WAs [Cmcm]
functional: r²SCAN
average volume per atom: 15.9 Å3/atom

Mg₃InO [Pm3̄m]
functional: r2SCAN+D3(BJ)
average volume per atom: 16.1 Å3/atom

B₄P₃As [P3m1]
functional: PET-MAD-S 1.6+D3(BJ) (machine-learned potential)
average volume per atom: 12.0 Å3/atom

V₄Ga₃Si₅ [P1]
functional: GGA-PBEsol
average volume per atom: 15.1 Å3/atom

Zr₂N₂Te [P3̄m1]
functional: r2SCAN+SOC
average volume per atom: 16.8 Å3/atom

MgCd₃Zn₂Te₆ [Cm]
functional: r²SCAN
average volume per atom: 32.7 Å3/atom

PdZnF₆ [R3̄]
functional: r²SCAN
average volume per atom: 12.1 Å3/atom
experimental value: volume = 12.10 Å³/atom (diffraction)

ordered GaSe₀.₅S₀.₅ [P2/m]
functional: r2SCAN+D4
average volume per atom: 23.2 Å3/atom

Pb2TiSnO6 [P4/mmm]
functional: GAM
average volume per atom: 13.5 Å3/atom

Sc₂AlNbO₇ [Cm]
functional: r²SCAN
average volume per atom: 13.0 Å3/atom

TiRuBi₂O₈ [Amm2]
functional: r²SCAN
average volume per atom: 13.0 Å3/atom

ZnTe [P63mc]
functional: PET-OMat-S+D3(BJ) (machine-learned potential)
average volume per atom: 28.2 Å3/atom
experimental value: ZnTe (F-43m): volume = 28.22 Å³/atom (diffraction)

Mg₄HfZr₃Rh₄Ga₄ [P4̄3m]
functional: GGA-PBEsol
average volume per atom: 16.6 Å3/atom

GeO₂ [Pna2₁]
functional: HSE
average volume per atom: 16.2 Å3/atom
experimental value: GeO2 (P42/mnm): volume = 9.21 Å³/atom (diffraction)

Ir₂BiAsS₂ [P2₁]
functional: r²SCAN
average volume per atom: 18.1 Å3/atom

NiTeS [P3m1]
functional: r2SCAN+D3(BJ)
average volume per atom: 18.4 Å3/atom

ordered Ba₀.₂₅Sr₀.₇₅S [P6₃/mmc]
functional: GGA-PBEsol
average volume per atom: 27.9 Å3/atom

B₈P₆SbAs [Amm2]
functional: PET-OMat-S (machine-learned potential)
average volume per atom: 12.7 Å3/atom

ScAgSe₂ [P2₁2₁2₁]
functional: r²SCAN
average volume per atom: 22.3 Å3/atom

ZrTaSn2Se8 [P2/m]
functional: rVV10
average volume per atom: 26.5 Å3/atom

BaPt₂Al₂ [I4/mmm]
functional: GGA-PBEsol
average volume per atom: 20.7 Å3/atom

Mo₅Ir₄Ni [P4/mmm]
functional: SevenNet-0 (machine-learned potential)
average volume per atom: 14.8 Å3/atom

Cu₈Te₃SeS₄ [P1]
functional: GGA-PBEsol
average volume per atom: 19.1 Å3/atom

ordered In₀.₆Al₀.₄P [Cm]
functional: GGA-PBEsol
average volume per atom: 23.2 Å3/atom